Simulation summary

Compound; Space group; Theory; Remark; Energy of formation [eV/atom]; lab value
stibiocolumbite (NbSbO4); -; HSE06 hybrid DFT; -; -2.2; -
orthorhombic RbCuZrS3; Cmcm; HSE06 hybrid DFT; -; -1.4; -
HoPt2; Fd-3m; GGA-PBEsol; -; -1.1; -
half-Heusler ErPdBi; -; vdW-DF3-opt2; -; -0.9; -
tetragonal SnF4; I4/mmm; OFR2; -; -2.4; formation enthalpy -2.463 eV/atom (298.15 K)
tetragonal Re2Al; I4/mmm; r2SCAN, corrected for spin-orbit coupling; -; -0.3; -
rhombohedral SbAs; R3m; LAK; it relaxed far from the starting structure; 0.0; -
cubic ZnCr2Se4; Fd-3m; vdW-DF-cx; -; -0.6; -
C15 TaCo2; Fd-3m; r2SCANh; -; 0.0; -
tetragonal YAu2; I4/mmm; B3LYP; -; -1.0; formation enthalpy -253.8 kJ/mol, or -0.8768 eV/atom (high-temperature direct synthesis calorimetry)
monazite-type SrSeO4; -; revTPSS; -; -1.7; formation enthalpy -1143 kJ/mol (298 K)
tetragonal LuAg2; I4/mmm; DFT-LDA; -; -0.4; -
cubic Hf3N4; I-43d; OFR2; -; -1.8; -
melilite-type Sr2CdGe2OS6; -; revPBE+D3; -; -1.3; -
A15 V3Ir; -; r2SCAN meta-GGA; -; -0.6; -
Na2CdGe2Se6; Cc; GGA-PBE; -; -0.6; -
A15 V3Ga; Pm-3n; MS2; -; -0.2; -
chalcopyrite MgSiP2; -; r2SCAN-L; -; -0.5; -
L12 ScAl3; -; PET-OMat (a learned potential that was trained on PBE), at its own relaxed structure and not DFT's; -; -0.5; formation enthalpy -174 kJ/mol (L12 ordered cubic, 300 K)
cerussite (PbCO3); -; revTPSS; -; -1.4; formation enthalpy -700 kJ/mol, or -1.451 eV/atom (cerussite, 298 K)
tetragonal SrFe2As2; I4/mmm; r2SCAN+rVV10; -; -0.6; -
orthorhombic YAu3; Pmmn; PBE0; -; -0.7; -
MoPt2-type VPt2; Immm; optB86b-vdW; -; -0.6; formation enthalpy -111.6 kJ/mol (direct synthesis calorimetry at 1473 K)
hardystonite (Ca2ZnSi2O7); -; HSEsol; -; -2.9; -
Ba2NiWO6; Fm-3m; PBE0; -; -2.5; -
monoclinic K2CuIn3Se6; C2/c; GGA-PBE; -; -0.8; -
monoclinic KInSe2; C2/c; GGA-PBEsol; -; -0.9; -
hexagonal La5Ge3; P63/mcm; MS2; -; -0.7; -
L21 Ru2TiSi; -; MS2; -; -0.9; -
trigonal Mn2ZnAs2; P-3m1; revPBE+D3; D3 may have made this false; -0.2; -
tetragonal CeRu2Si2; I4/mmm; HSE06 hybrid DFT; -; -1.1; -
monoclinic Ca4GdO(BO3)3; Cm; r2SCAN0; -; -3.3; -